Compound	Space group	Functional	Remark	Mean atomic volume [Å3/atom]	lab value
ZrTa3Si4C8	P1	SevenNet-l3i5 (machine-learned potential)	-	12.3	-
La3MnInS7	P6_3	MACE-MPA-0 (machine-learned potential)	not the ground state	24.2	-
CuNiV2O7	Cc	MACE-MPA-0 (machine-learned potential)	-	13.9	-
Sc3Hf5N8	R-3m	SevenNet-0 (machine-learned potential)	-	11.6	-
In3Au6BiSb2	Cm	SevenNet-l3i5 (machine-learned potential)	-	24.4	-
Ba2SnBi2	P4/mbm	r2SCAN	-	38.3	-
MgZn3S2Te2	Pmm2	SevenNet-l3i5 (machine-learned potential)	-	25.6	-
Zr3NbRu	R3m	PBEsol	-	18.8	-
Ni3CuAl2	P4/mmm	LDA	-	11.0	-
In3Au6Bi2Sb	Cm	SevenNet-l3i5 (machine-learned potential)	-	24.7	-
rhombohedral BaTiO3	R3m	N12	-	12.8	volume = 12.84 Å³/atom (diffraction)
GeSe	P6_3/mmc	HSE12s	-	22.5	GeSe (Pnma): volume = 22.57 Å³/atom (diffraction)
Zr3MoW	Cmcm	PBEsol	doubtful: it relaxed to a cell whose proportions differ from the given one's by over 8%	19.0	-
CaRhZn	Pnma	SevenNet-0 (machine-learned potential)	-	19.7	-
Mg4ScSe5	I4/mmm	PBEsol	-	20.2	-
Pd2Sn4Sb	R-3m	r2SCAN	-	24.1	-